Computed values

SrAgPdGe2 (I-4m2) / PET-MAD-S 1.6 (machine-learned potential) / shear modulus (Hill average) 31.80 GPa / Young's modulus (Hill average) 83.84 GPa / elastic constant C11 122.9 GPa / elastic constant C12 33.97 GPa / elastic constant C13 68.05 GPa / elastic constant C33 111.3 GPa
SnHgS2 (C2) / PBEsol / shear modulus (Hill average) 16.25 GPa / Young's modulus (Hill average) 42.52 GPa / Poisson's ratio (Hill average) 0.308 / longitudinal speed of sound in a polycrystal 2.955 km/s / transverse speed of sound in a polycrystal 1.556 km/s / elastic Debye temperature 180.3 K
ordered Ba0.5Sr0.5PtGe3 (Amm2) / MACE-MPA-0 (machine-learned potential) / shear modulus (Hill average) 32.34 GPa / Young's modulus (Hill average) 84.50 GPa / highest zone-centre vibration of the computed cell 205.1 cm⁻¹ / energy of mixing from BaPtGe3 and SrPtGe3 in the I4mm structure 0.227 meV/atom / Poisson's ratio (Hill average) 0.306 / longitudinal speed of sound in a polycrystal 3.797 km/s
Ca3LaCd4Si4 (C2/m) / MACE-MPA-0 (machine-learned potential) (remark: doubtful: it relaxed to a cell whose proportions differ from the given one's by over 8%) / shear modulus (Hill average) 32.45 GPa / Young's modulus (Hill average) 80.58 GPa / highest zone-centre vibration of the computed cell 264.9 cm⁻¹ / energy of mixing from LaCdSi and CaCdSi in the P63/mmc structure -10.44 meV/atom / Poisson's ratio (Hill average) 0.242 / longitudinal speed of sound in a polycrystal 4.428 km/s
TaNbAl (I4mm) / PET-OMat-S (machine-learned potential) / shear modulus (Hill average) 63.15 GPa / Young's modulus (Hill average) 166.9 GPa / elastic constant C11 212.1 GPa / elastic constant C12 162.5 GPa / elastic constant C13 100.2 GPa / elastic constant C33 256.1 GPa
Ti6ZnSn (Pm-3) / PET-OMAD-S (machine-learned potential) / shear modulus (Hill average) 50.11 GPa / Young's modulus (Hill average) 130.5 GPa / elastic constant C11 195.7 GPa / elastic constant C12 66.66 GPa / elastic constant C44 42.29 GPa / Poisson's ratio (Hill average) 0.302
Ga2PN (Cm) / r²SCAN / shear modulus (Hill average) 71.02 GPa / Young's modulus (Hill average) 177.8 GPa / highest zone-centre vibration of the computed cell 576.5 cm⁻¹ / energy of mixing from GaN and GaP in the P63mc structure 253.5 meV/atom / Poisson's ratio (Hill average) 0.252 / Vickers hardness (empirical estimate) 10.72 GPa
ordered In0.5Al0.5Sb0.25As0.75 (P-4m2) / BEEF-vdW / shear modulus (Hill average) 26.67 GPa / Young's modulus (Hill average) 67.97 GPa / elastic constant C11 90.85 GPa / elastic constant C12 24.64 GPa / elastic constant C13 37.19 GPa / elastic constant C33 72.53 GPa
NbSi3C3Sn (Pm) / PET-OMAD-S (machine-learned potential) / shear modulus (Hill average) 77.49 GPa / Young's modulus (Hill average) 190.6 GPa / Poisson's ratio (Hill average) 0.230 / longitudinal speed of sound in a polycrystal 6.674 km/s / transverse speed of sound in a polycrystal 3.953 km/s / elastic Debye temperature 542.2 K
Ga3Al3Sb5As (P3m1) / PBEsol / shear modulus (Hill average) 30.09 GPa / Young's modulus (Hill average) 76.31 GPa / elastic constant C11 98.81 GPa / elastic constant C12 37.77 GPa / elastic constant C13 26.08 GPa / elastic constant C33 116.0 GPa
KIrSe2 (R-3m) / PET-OMAD-S (machine-learned potential) / shear modulus (Hill average) 32.46 GPa / Young's modulus (Hill average) 82.82 GPa / elastic constant C11 144.1 GPa / elastic constant C12 42.42 GPa / elastic constant C13 37.75 GPa / elastic constant C33 68.03 GPa
Sr2Zn3NiSi4N2 (C222) / PET-OMat-S (machine-learned potential) / shear modulus (Hill average) 40.20 GPa / Young's modulus (Hill average) 104.5 GPa / highest zone-centre vibration of the computed cell 991.9 cm⁻¹ / energy of mixing from SrNi2Si2N and SrZn2Si2N in the I4/mmm structure -8.774 meV/atom / Poisson's ratio (Hill average) 0.300 / longitudinal speed of sound in a polycrystal 5.456 km/s
RbSnInBr6 (P312) / HSE06 / shear modulus (Hill average) 3.39 GPa / Young's modulus (Hill average) 9.20 GPa / elastic constant C11 21.13 GPa / elastic constant C12 15.38 GPa / elastic constant C13 7.42 GPa / elastic constant C33 9.58 GPa
Hf2PbGeO8 (Cmmm) / PET-MAD-S 1.6 (machine-learned potential) / shear modulus (Hill average) 98.33 GPa / Young's modulus (Hill average) 254.6 GPa / Poisson's ratio (Hill average) 0.294 / longitudinal speed of sound in a polycrystal 6.191 km/s / transverse speed of sound in a polycrystal 3.341 km/s / elastic Debye temperature 484.8 K
In6AlN7 (I-4m2) / PET-MAD-S 1.6 (machine-learned potential) / shear modulus (Hill average) 61.64 GPa / Young's modulus (Hill average) 162.2 GPa / elastic constant C11 252.0 GPa / elastic constant C12 62.12 GPa / elastic constant C13 124.8 GPa / elastic constant C33 194.8 GPa
ordered YSb0.75As0.25 (Pm-3m) / PET-OMAD-S (machine-learned potential) / shear modulus (Hill average) 36.80 GPa / Young's modulus (Hill average) 91.77 GPa / highest zone-centre vibration of the computed cell 183.6 cm⁻¹ / energy of mixing from YSb and YAs in the Fm-3m structure 38.54 meV/atom / Poisson's ratio (Hill average) 0.247 / longitudinal speed of sound in a polycrystal 4.266 km/s
ordered Cd0.4Hg0.4Zn0.2S (R3m) / Stillinger-Weber (force field) / shear modulus (Hill average) 33.04 GPa / Young's modulus (Hill average) 85.97 GPa / elastic constant C11 120.7 GPa / elastic constant C12 48.74 GPa / elastic constant C13 46.40 GPa / elastic constant C33 124.2 GPa
ordered Cd0.25Hg0.5Zn0.25Te (Amm2) / PET-OMat-S (machine-learned potential) / shear modulus (Hill average) 14.70 GPa / Young's modulus (Hill average) 38.68 GPa / highest zone-centre vibration of the computed cell 150.3 cm⁻¹ / energy of mixing from Cd3ZnTe4 and Hg3ZnTe4 in the Amm2 structure 2.076 meV/atom / Poisson's ratio (Hill average) 0.316 / longitudinal speed of sound in a polycrystal 2.902 km/s
Sr2MnTeO6 (Fm-3m) / PBEsol (remark: not the ground state) / shear modulus (Hill average) 60.50 GPa / Young's modulus (Hill average) 158.7 GPa / elastic constant C11 201.4 GPa / elastic constant C12 109.9 GPa / elastic constant C44 72.93 GPa / largest spin moment on one atom 3.991 μB
InBAl6N8 (P3m1) / PET-MAD-S 1.6 (machine-learned potential) / shear modulus (Hill average) 76.51 GPa / Young's modulus (Hill average) 202.8 GPa / elastic constant C11 278.2 GPa / elastic constant C12 174.2 GPa / elastic constant C13 109.2 GPa / elastic constant C33 402.8 GPa
AuCuInGaTeSe3 (P1) / r²SCAN / shear modulus (Hill average) 18.88 GPa / Young's modulus (Hill average) 50.38 GPa / energy of mixing from AuCuInGaTe4 and AuCuInGaSe4 in the I-4 structure 7.357 meV/atom / Poisson's ratio (Hill average) 0.335 / longitudinal speed of sound in a polycrystal 3.427 km/s / transverse speed of sound in a polycrystal 1.709 km/s
ordered Hf0.5Zr0.25Ti0.25S2 (Pm) / PET-OMAD-S+D3(BJ) (machine-learned potential) / shear modulus (Hill average) 26.39 GPa / Young's modulus (Hill average) 66.73 GPa / highest zone-centre vibration of the computed cell 353.2 cm⁻¹ / Poisson's ratio (Hill average) 0.264
ordered In0.4Al0.6P0.6As0.4 (R3m) / PET-OMAD-S (machine-learned potential) / shear modulus (Hill average) 33.21 GPa / Young's modulus (Hill average) 85.86 GPa / elastic constant C11 119.2 GPa / elastic constant C12 47.23 GPa / elastic constant C13 38.43 GPa / elastic constant C33 135.1 GPa
SnO2 (stannic oxide) (Fddd) / r²SCAN / shear modulus (Hill average) 54.99 GPa / Young's modulus (Hill average) 148.5 GPa / highest zone-centre vibration of the computed cell 756.4 cm⁻¹ / Poisson's ratio (Hill average) 0.350 / longitudinal speed of sound in a polycrystal 6.251 km/s / transverse speed of sound in a polycrystal 3.002 km/s [experimental value: SnO2 (P42/mnm): shear modulus = 101.7 GPa, Young's modulus = 263 GPa (298 K), Poisson's ratio = 0.29 (single crystal, Voigt-Reuss-Hill average of ultrasonic elastic constants), transverse speed of sound = 3.75 km/s (polycrystal, ultrasonic); SnO2 (cassiterite, P42/mnm): longitudinal speed of sound = 6.95 km/s]